Computed values

PbSn4S5 (100) (space group I4, No. 79) (13.7 Å thick film) was studied in r2SCAN meta-GGA, where its conduction band minimum below the vacuum level equals 3.40 eV.

In4GaP4As (010) (space group Imm2, No. 44) (6.2 Å thick film) was studied in HSE06 hybrid DFT (remark: doubtful: it includes the strain energy of another functional's geometry), where its γ_surf equals 0.71 J/m2.

Within r²SCAN+D3(BJ)-ATM, Ag-site Cd (Cd_Ag) in AgCN4H4 (space group P-1, No. 2) (sublattice concentration 1/4) is found to have a substitution energy E_sub of 0.37 eV.

Within TM, a neutral Ru vacancy defect (Vac_Ru) (next to 2 Nb and 6 Ti) in Ti3Ta2NbRu6 (space group P4mm, No. 99) (24 atoms per supercell, pure elements as reference) (remark: doubtful: it includes the strain energy of another functional's geometry) is found to have an E_form of 2.14 eV.

SrRu2SiP (space group I4mm, No. 107) was studied in DFT (PBEsol), where its lattice parameter along the a axis equals 4.120 Å and its c equals 10.18 Å.

Within r2SCAN meta-GGA, a neutral Co vacancy defect (Vac_Co) (next to 8 Co and 4 Ti) in TiIrCo6 (space group P4/mmm, No. 123) (supercell size: 32 atoms) (remark: doubtful) is found to have a mean density of states in a window of roughly ±0.4 eV centred on E_F of 0.824 states/eV per atom, a spin polarization P close to the Fermi level of -52.86 %, a net spin magnetisation per cell of 38.37 Bohr magnetons and a maximum atom-resolved spin moment of 1.897 Bohr magnetons.

Ba3SnCl2 (001) (space group Immm, No. 71) (13.7 Å thick film) was studied in MS-B86bl, where its ionization potential equals 1.42 eV.

Within r2SCAN meta-GGA, delafossite silver indium oxide (space group R-3m, No. 166) is found to have a lattice parameter along the a axis of 3.284 Å and a c of 18.95 Å. In experiments on it, a = 3.277, c = 18.878 Å (diffraction).

Within r2SCAN meta-GGA, Cd substituting for Ag in Ag2GaAl4 (space group R-3m) (1 in 8) is found to have a substitution energy E_sub of 0.50 eV.

CaPbOPo (space group P4/nmm, No. 129) was studied in DFT-LDA (remark: doubtful: it includes the strain energy of another functional's geometry), where its formation energy referenced to the P4/nmm phases of Pb2OPo and Ca2OPo equals 139.2 meV per atom.

FePd3Cu (001) (space group Cmcm, No. 63) (7.7 Å thick film) was studied in vdW-DF-C09, where its magnetization M equals 0.83 μB/atom.

Zr2TaMoC4 (11-20) (space group R3m, No. 160) (6.4 Å thick film) was studied in DFT (PBEsol), where its work function Φ equals 3.71 eV.

Within HSE12s, Ti2Ni3Si4 (space group P-3m1, No. 164) is found to have a mean density of states in a window of roughly ±0.2 eV centred on E_F of 0.354 states/eV per atom.

A neutral Hf vacancy defect (Vac_Hf) in HfTi2AlN (space group Cmcm, No. 63) (30 atoms per supercell, pure elements as reference) was studied in DFT (PBEsol), where its E_form equals 3.96 eV.

Within SevenNet-l3i5 (machine-learned potential), Ru6Al5P (space group Immm, No. 71) is found to have a lowest zone-centre optic mode frequency (negative when imaginary) of 66.25 1/cm.

CuCr2O4 (space group I41/amd) was studied in AM05, where its mean density of states in a window of roughly ±0.4 eV centred on E_F equals 0.567 states/eV per atom, its spin polarization P close to the Fermi level equals 98.10 % and its maximum atom-resolved spin moment equals 2.531 Bohr magnetons. In the lab, it shows an ordered moment of 2.61 μB (for Cr, the total of its ferrimagnetic and antiferromagnetic components, at 2 K, by neutron diffraction, on a powder).

Within rev-vdW-DF2, GeBi2Te4 (space group C2/m) is found to have a calculated band gap of 0.51 eV. In the lab, GeBi2Te4 (R-3m) shows a band gap of 0.2 eV (0 K).

HfZr2N (space group Cmc21) was studied in r2SCAN meta-GGA, where its mean density of states in a window of roughly ±0.4 eV centred on E_F equals 0.605 states/eV per atom.

Zr-site Ce (Ce_Zr) in ZrTiSe4 (space group P2/m, No. 10) (sublattice concentration 1/4) was studied in PET-OMat-S (machine-learned potential) (remark: doubtful: it includes the strain energy of another functional's geometry), where its substitution energy E_sub equals -0.18 eV.

Within HSE06 hybrid DFT, beta-Ti3Au is found to have a mean density of states in a window of roughly ±0.4 eV centred on E_F of 0.631 states/eV per atom.

Within r2SCAN meta-GGA, Y2Ni4GeAs3 (space group P-4m2, No. 115) is found to have a mean density of states in a window of roughly ±0.4 eV centred on E_F of 0.459 states/eV per atom.

A15 iron was studied in DFT (PBEsol), where its mean density of states in a window of roughly ±0.4 eV centred on E_F equals 1.360 states/eV per atom, its spin polarization P close to the Fermi level equals 42.06 % and its maximum atom-resolved spin moment equals 2.133 Bohr magnetons. Experimentally, Fe (γ (fcc)) has an ordered moment of 0.7 μB (for Fe, precipitates in fcc copper, 1.5-4.6 K, neutron diffraction).

Sc6Ga2O (space group Fm-3m, No. 225) was studied in mBEEF, where its mean density of states in a window of roughly ±0.4 eV centred on E_F equals 0.983 states/eV per atom.

An isolated sheet of Re2SSe3 (space group P-1, No. 2) (layer count 3) was studied in optB88-vdW, where its calculated minimum direct band gap equals 1.268 eV.

Ba2SrFe2SnO9 (space group P-3m1, No. 164) was studied in rMS-RPBEl, where its mean density of states in a window of roughly ±0.4 eV centred on E_F equals 0.107 states/eV per atom, its spin polarization P close to the Fermi level equals 57.65 % and its maximum atom-resolved spin moment equals 3.364 Bohr magnetons.

Y2Pt6Si (110) (space group C2/m, No. 12) (9.5 Å thick film) was studied in HSE06 hybrid DFT, where its calculated band gap equals 0.00 eV.

Within r²SCAN+SOC, BaCu (11-20) (space group R-3m, No. 166) (6.6 Å thick film) is found to have a work function Φ of 2.47 eV. As measured, BaCu (P63/mmc) has a work function of 2.5 eV.

GaAl2N3 (100) (space group I-4m2, No. 119) (6.3 Å thick film) was studied in r²SCAN+D3(BJ), where its ionization potential equals 5.92 eV.

Si2Ge (space group P43212, No. 96) was studied in DFT (PBEsol), where its ΔE_f equals 0.14 eV per atom.

Within optB88-vdW, HfPt2 (space group I4/mmm, No. 139) is found to have a mean density of states in a window of roughly ±0.2 eV centred on E_F of 0.545 states/eV per atom and a mean Fermi velocity ⟨v_F⟩ of 4.273 10⁵ m/s.

Within optPBE-vdW, LuAu3 (space group Pmmn, No. 59) is found to have a ΔE_f of -0.72 eV per atom.

Ta substituting for Sc (next to 1 Pd, 4 Rh and 3 Zn) in Sc4Rh2PdZn (space group R-3m) (1 in 16) was studied in HSE06 hybrid DFT, where its substitution energy E_sub equals 1.40 eV.